Computed values

Task: estimate the r2SCAN meta-GGA result for Hf4GaAlC2 (P-6m2).
Answer: net moment 0.00 μB per atom

Q: What does r2SCAN meta-GGA give for ScTiN2 (R-3m)?
A: The energy of formation is -2.07 eV per atom.

Q: What does HSE06 with spin-orbit coupling where it matters, averaged at 300 K, over all directions give for SrGa2Te4 (Cccm)?
A: The mean hole mass in HSE06 is 0.46 mₑ.

As measured, MgTe (F-43m) has a band gap of 3.67 eV (2 K) and a band gap of 3.4 eV (zincblende, direct, low temperature).
Q: What does QSGW with the vertex give for B3 magnesium telluride?
A: The band gap by QSGW with the vertex is 4.12 eV and the least direct gap by QSGW with the vertex is 4.12 eV.